marcasite-type OsP$_{2}$ | PET-OMat-S (machine-learned potential) | bulk modulus B: 205 GPa
Br4 Nb2 S3 Se1 [Cm, monoclinic], two-dimensional crystal, 3-layer | r²SCAN+D3(BJ) | CBM effective mass: 0.97 m₀
ferroelectric LiTaO3 [R3c] | DFT-LDA | ρ: 7.666 g/cm3 | mean nearest-neighbour (NN) spacing: 1.932 Å | unit-cell edge length a: 5.085 Å | lattice parameter c: 13.69 Å | avg. distance from Ta to its 6 NNs: 1.979 Å [expt.: density 7.458 g/cm³ (single crystal, near-stoichiometric composition), a = 5.153, c = 13.781 Å (diffraction)]
In3 La1 [Pm$\bar{3}$m, cubic] | GGA-PBEsol (remark: doubtful: it includes the strain energy of another functional's geometry) | ΔE$_{f}$: -0.5 eV/atom [expt.: formation enthalpy -49.94 kcal/mol (AuCu3 type, 298 K, DTA)]
Mg1 O3 Si1 [R32, rhombohedral] | GGA-PBE | ε$_{∞}$ (isotropic average): 3.264 | orientationally averaged refractive index in the long-wavelength limit: 1.806 | Δn (n$_{e}$ − n$_{o}$): 0.011 [expt.: Mg1 O3 Si1 (Pbca): electronic permittivity 2.66 (along c, 60 K, polarised infrared reflectance); Mg1 O3 Si1 (enstatite (orthorhombic)): refractive index 1.65 (at 589 nm, single value); Mg1 O3 Si1 (enstatite, Pbca): size of the birefringence 0.009 (single crystal, at 589 nm, natural mineral, gamma minus alpha)]
ZrSnS2Se2 [P2/m] | DFT-LDA (remark: doubtful: it includes the strain energy of another functional's geometry) | ΔE$_{f}$: -1.0 eV/atom
Al2 N1 P1 [P3m1, trigonal] | GGA-PBEsol | single-crystal elastic constant C44: 48.74 GPa
As3 Co4 S4 Sb1 [R3, rhombohedral] | GGA-PBEsol | ρ: 6.834 g/cm3 | mean nearest-neighbour (NN) spacing: 2.278 Å | unit-cell edge length a: 7.912 Å | lattice parameter c: 9.554 Å | avg. distance from Sb to its 4 NNs: 2.432 Å | avg. distance from As to its 4 NNs: 2.350 Å
(110) B6 Eu1 surface [Pm$\bar{3}$m, cubic], 8.8 Å thick film | r²SCAN+rVV10 (remark: doubtful: it includes the strain energy of another functional's geometry) | surface energy per unit area: 3.3 J/m^2
C5 Hf2 Ta1 W2 [C2/m, monoclinic] | r²SCAN+rVV10 | calculated band gap: 0.0 eV
wurtzite BeO [P63mc], (11-20) surface, 10.8 Å film | GGA-PBE | ionization potential (IP): 7.1 eV
Mn2GaAl [Pmmm] | GGA-PBEsol | net magnetic moment μ: 1.2 μ_B/atom